Simulation summary

According to DFT-PBE, the (100) surface of ordered Zr0.5Ti0.5N (C2/m) (20.0 Å slab) has a density of states N(E) averaged over approximately EF ± 0.2 eV of 0.399 states/eV per atom.
At the DFT-PBEsol level, Zn_Li in ordered Na0.5Li0.5NbO3 (R3) (on 1 of 4 sublattice sites) shows an a-axis length of 5.333 Å, a lattice constant c of 13.76 Å, a mean dopant-site bond length (CN = 6) of 2.194 Å and a ΔV/V (per-atom volumes) of -0.355 %.
At the DFT-PBEsol level, a sheet of SbVSe4 shows a work function of 5.25 eV.
According to DFT-PBE, the (0001) surface of Co3Ir (P63/mmc) (8.2 Å film) has a mean nearest-neighbour distance of 2.484 Å, a slab thickness between the outermost nuclei of 6.170 Å and a minimum atomic pair distance r_min of 2.468 Å.
At the DFT-PBE level, Ga_Si in Ge1 N2 O1 Si1 (Cm) (on 1 of 6 sublattice sites) shows a net spin magnetization integrated over the cell of 1 μB and a largest local magnetic moment (spin contribution) of 0.159 μB.
At the optB86b-vdW level, Au1 Ge1 Y1 (Cmc21) (remark: doubtful) shows a density of states N(E) averaged over approximately EF ± 0.4 eV of 0.207 states/eV per atom.
At the PET-OMat-S (machine-learned potential) level, Al6 As5 P1 (Cm) shows a G_Hill of 40.87 GPa, a Young's modulus (Voigt–Reuss–Hill average) of 102.6 GPa, a max. Γ phonon freq. (computed cell) of 397.0 cm^-1, a Poisson's ratio νH in the Hill approximation of 0.255, an empirical Vickers hardness estimate of 6.171 GPa and a longitudinal acoustic velocity (polycrystalline average) of 6.045 km s⁻¹.
At the DFT-PBE level, C1 Ge1 Si14 (Pm) shows a cell volume per atom of 19.2 Å^3/atom.
At the DFT-PBEsol level, In2Al2AsSb3 (Amm2) shows a calculated E_gap of 0.00 eV.
At the PET-OMat-S+D3(BJ) (machine-learned potential) level, a neutral Cd vacancy in PbCdI4 (R-3m) (24-atom cell, from the pure elements) shows a defect formation enthalpy ΔHf of 3.21 eV.
According to DFT-PBEsol, Ag2 Ge1 Mg1 Te4 (Ama2) has a heat of formation of -0.21 eV/atom.
At the DFT-PBEsol level, As1 B1 Ga1 N1 (Cm) shows an ε∞ (isotropic average) of 10.38 and a static refractive index n(0) averaged over directions of 3.221.
According to PW91, In_Mg in ordered Mg0.5Zn0.5Sn0.5Ge0.5O3 (R3) (on 1 of 4 sublattice sites) (remark: doubtful: it includes the strain energy of another functional's geometry) has a substitutional energy of 3.97 eV.
At the r²SCAN+D3(BJ) level, Pd1 Se6 Ta2 (C2/m) shows an a-axis length of 12.56 Å, a unit-cell parameter b of 3.381 Å, a lattice constant c of 10.47 Å, a ρ_calc of 7.838 g/cc, a mean nearest-neighbour distance of 2.525 Å and a conventional unit-cell parameter β of 116.2 °. Experimentally, it has a = 12.418, b = 3.369, c = 10.395 Å (layered monoclinic, single crystal, 100 K, synchrotron single-crystal XRD, on the paper's own axes).
At the MACE-MPA-0 (machine-learned potential) level, Cu1 O2 Zn1 (P3m1) shows a G_Hill of 23.15 GPa, a Young's modulus (Voigt–Reuss–Hill average) of 65.43 GPa, an elastic stiffness coefficient c11 of 164.2 GPa, an elastic stiffness coefficient c12 of 123.4 GPa, an elastic stiffness coefficient c13 of 96.87 GPa and an elastic stiffness coefficient c33 of 173.0 GPa.
According to hybrid DFT (HSE06), Cl6 Ni1 Rb2 Zn1 (P-3m1) (remark: doubtful: it includes the strain energy of another functional's geometry) has an enthalpy of mixing ΔH_mix from the P63/mmc end members RbNiCl3 and RbZnCl3 of -0.483 meV per atom.